Crystal & Symmetry & System & Theory & Remark & top zone-centre optical mode [cm^-1] & experimental value \\
\hline
manganese aluminum (MnAl) & Pm-3m, cubic & - & PBEsol+U & without LO-TO splitting & 347 & - \\
Al4 Cd1 O8 Zn1 & F-43m, cubic & - & GGA-PBEsol & without LO-TO splitting & 815 & - \\
Co2 Ni1 Pt1 & P4/mmm, tetragonal & - & GGA-PBEsol & without LO-TO splitting & 249 & - \\
zinc-blende ZnS & F-43m, cubic & - & GGA-PBE & without LO-TO splitting & 263 & highest zone-centre phonon 277 cm⁻¹ (Raman scattering at room temperature) \\
Sr2ZrTiO6 & I4/m & +1% uniaxial strain along [001] & GGA-PBEsol & without LO-TO splitting & 799 & - \\
C1 Ge3 Ru4 & R3, rhombohedral & uniaxial strain ε = +1% along [0001] & PET-OMat-S (machine-learned potential) & without LO-TO splitting & 544 & - \\
Hg2SSe & P-4m2 & -0.5% uniaxial strain along [001] & GGA-PBEsol & without LO-TO splitting & 226 & - \\
Mo1 Ni1 & Pm-3m, cubic & constrained to the NiFe lattice & vdW-DF-cx & without LO-TO splitting & 197 & - \\
As1 Ga4 P2 Sb1 & P-42m, tetragonal & - & GGA-PBEsol & without LO-TO splitting & 331 & - \\
indium monotelluride (InTe) & - & two-dimensional structure, constrained to the InSe lattice & MACE-MPA-0 (machine-learned potential) & without LO-TO splitting & 210 & - \\
MgTiO3 & R3m & - & GGA-PBEsol & without LO-TO splitting & 719 & MgTiO3 (R-3): highest zone-centre phonon 714 cm⁻¹ (powder, 293 K, Raman spectroscopy) \\
Si & C2/m & +2.4% uniaxial strain along [100] & Tersoff (force field) & without LO-TO splitting & 609 & unstrained Si (Fd-3m): highest zone-centre phonon 520 cm⁻¹ (Raman scattering) \\